Calculated properties

With HSE06, we obtain for tricalcium aluminate (Ca₃Al₂O₆) (R3̄) a volume of 13.7 Å³ per atom. In experiments on Ca3Al2O6 (Pm-3m), the volume is 13.43 Å³/atom (diffraction).

With r2SCAN, we obtain for Be1 Sc3 Si3(100) surface (Imm2) a surface energy of 1.68 J/m².

Calculations on Ge1 Ta1 Te6 (C2/m) with r2SCAN+rVV10 yield a volume of 29.2 Å³ per atom.

With r2SCAN, we obtain for Li24 Nb7 O28 W1 (P1) a largest atomic moment of 0.23 μB, a magnetisation of 0.00 T and a lead of parallel spins over the best other order of -1 meV per magnetic atom.

Calculations on NbWS4 (Pm) with rev-vdW-DF2 yield a volume of 18.5 Å³ per atom.

With r2SCAN, we obtain for HfTiRu2 (Fm-3m) a density of 11.35 g/cm³, an energy above competing phases of 35 meV/atom, a cohesive energy of 6.73 eV/atom and a states at Fermi level of 0.16 per eV per atom.

Calculations on magnesium tin nitride (MgSnN₂) (Pna2₁) with r2SCAN yield a formation energy of -0.50 eV per atom.

Calculations on the (10-12) surface of SrGa2 (P6/mmm) with r2SCAN+rVV10 yield a work function of 3.20 eV.

With r2SCAN, we obtain for Gd8 Lu7 O24 Y1 (P1̄) (remark: the magnetic order is undecided) a magnetic moment of 0.00 μB per atom.

With r2SCAN, we obtain for beta-magnesium silver antimonide a formation energy of -0.24 eV per atom.

With r2SCAN, we obtain for Cs2 F5 K1 O1 Zr1 (I4mm) a volume of 20.1 Å³ per atom.

With r2SCAN, we obtain for Cs2 F6 Na1 Sm1 (Fm3̄m) a formation energy of -3.56 eV per atom.